DFT results

Calculations on La4Ga2O9 [P21/c, monoclinic] with DFT-r2SCAN yield a calculated band gap of 4.34 eV.

With DD-r2SCANH, we obtain for Li2V4O11 [C2] a calculated band gap of 2.89 eV.

With DFT-HSE06, we obtain for KPaO3 [Pm-3m, cubic] a calculated band gap of 5.02 eV.

Calculations on SrTi2O5 [Pnma, orthorhombic] with r2SCANh yield a calculated band gap of 4.37 eV.

With DFT-HSE06, we obtain for PbSc2Se4 [Pnma, orthorhombic] a calculated band gap of 1.97 eV.

Calculations on ordered InAs0.5P0.5 [P-4m2, tetragonal] with B3LYP yield a calculated band gap of 0.66 eV.

Experiment gives HfO2 (monoclinic, P21/c) a band gap of 6.0 eV (approximate). Calculations on cubic HfO2 [Fm-3m, cubic] with DFT-HSE06 yield a calculated band gap of 5.43 eV.

Calculations on Y2GeS [R-3m, rhombohedral] with DFT-r2SCAN yield a calculated band gap of 0.00 eV.

With DFT-r2SCAN, we obtain for Er5HgTl3 [P63/mcm, hexagonal] (remark: 4f levels left out) a calculated band gap of 0.00 eV.

Calculations on CsMg4P3 [P4/mmm] with HSEsol yield a calculated band gap of 1.95 eV.

Calculations on LiMg2GaSe4 [I-42m, tetragonal] with r2SCAN+rVV10 yield a calculated band gap of 2.97 eV.

With DFT-HSE06, we obtain for ordered BeTe0.6Se0.4 [I-4m2, tetragonal] a calculated band gap of 2.66 eV.

With DFT-HSE06, we obtain for hexagonal La2O2S a calculated band gap of 4.11 eV.

Calculations on RuC4O4 [Ibam, orthorhombic] with DD-RSH-CAM with spin-orbit coupling yield a calculated band gap of 4.31 eV.

With DFT-HSE06, we obtain for HfTiInN [P-3m1, trigonal] a calculated band gap of 0.00 eV.

Calculations on TlBS2 [R-3c] with DFT-HSE06 yield a calculated band gap of 2.58 eV.

With DFT-r2SCAN, we obtain for Ga8Se [I4/mmm, tetragonal] a calculated band gap of 0.00 eV.

When MgSe (F-43m) is measured, the band gap is 4.05 eV (zinc blende, 300 K). Calculations on B3 MgSe with G0W0 with spin-orbit coupling yield a calculated band gap of 4.44 eV.

Measurements on MgGeO3 (Pbca) find an optical gap of 5.68 eV (polycrystal, 295 K, diffuse reflectance). With r2SCAN+rVV10, we obtain for clinopyroxene MgGeO3 a calculated band gap of 3.43 eV.

Calculations on Sr3GaWO7 [I4mm, tetragonal] with r2SCAN+U yield a calculated band gap of 1.10 eV.

With GW (G0W0@r2SCAN), we obtain for LiTaTeO6 [R3] (start: r²SCAN) a calculated band gap of 4.88 eV.

With DFT-HSE06, we obtain for CaNdAlO4 [Cmcm] (remark: 4f levels left out) a calculated band gap of 4.69 eV.

Calculations on LaGaOSe2 [Pca21, orthorhombic] with DFT-HSE06 yield a calculated band gap of 2.61 eV.

As measured, MgSnO3 (phase not stated) has an optical gap of 3.38 eV (film, direct allowed, spray-deposited from 1:1 Mg:Sn solution, annealed at 500 C, Tauc plot). Calculations on LiNbO3-type MgSnO3 with HSEsol yield a calculated band gap of 4.34 eV.